| formula | symmetry | system | functional | remark | result | experiment |
|---|---|---|---|---|---|---|
| S (elemental sulfur) | Cmcm | 8 GPa | vdW-DF3-opt1 | without LO-TO splitting | highest phonon wavenumber at q = 0 (without LO–TO splitting) 725 cm⁻¹ | S (orthorhombic (rhombic), Fddd) at ambient pressure: highest zone-centre phonon 473 cm⁻¹ (polycrystal, 300 K, Raman-active Ag internal mode, Raman scattering) |
| Cs₂SeF₂Cl₄ | I4/mmm | uniaxial strain ε = +2.25% along [110] | r2SCAN+SOC | - | mean atomic volume 29 A^3/atom | - |
| KBaSb | P4/nmm | - | WC | doubtful | reciprocal of the direction-averaged inverse hole effective mass 1.033 m₀ | - |
| Pt₃Zn₂Al | Cmmm | - | PET-OMat-S (machine-learned potential) | - | mean atomic volume 15 A^3/atom | - |
| Ba2Ca3Ge | R-3m | - | PBEsol | - | frequency of the lowest Γ-point optical mode (negative values denote imaginary frequencies) 30.72 cm⁻¹ | - |
| CsRb2MgBr5 | Immm | - | r2SCAN+D3(BJ) | - | theoretical minimum direct energy gap 4.571 eV | - |
| Si₅C | Imm2 | 6 GPa | MS-B86bl | - | electronic DOS in a window of about ±0.2 eV centered on the Fermi energy 0.052 states/eV per atom | - |
| CrB-type NbB | Cmcm | - | PBEsol | - | electronic DOS in a window of about ±0.2 eV centered on the Fermi energy 0.240 states/eV per atom; mean Fermi speed 5.951 10⁵ m/s; intraband plasma frequency ωp (isotropic average) 4.917 eV; directionally averaged resistivity–mean free path product 13.70 10⁻¹⁶ Ω m² | - |
| wurtzite manganous oxide | P6₃mc | - | SevenNet-0 (machine-learned potential) | not the ground state; without LO-TO splitting | highest phonon wavenumber at q = 0 (without LO–TO splitting) 414 cm⁻¹ | MnO (antiferromagnetic, rhombohedrally distorted rocksalt, Fm-3m): highest zone-centre phonon 292 cm⁻¹ (single crystal, 5 K, far-infrared reflectivity) |
| WAl | Fd-3m | - | PET-OMAD-S (machine-learned potential) | - | bulk modulus B 200 GPa | - |
| HfVB₂ | Amm2 | - | PET-OMAD-S (machine-learned potential) | - | mean atomic volume 11 A^3/atom | - |
| CaTi₂Ir₂ | I4/mmm | 2.5 GPa | rMS-RPBEl | - | electronic DOS in a window of about ±0.2 eV centered on the Fermi energy 0.785 states/eV per atom | - |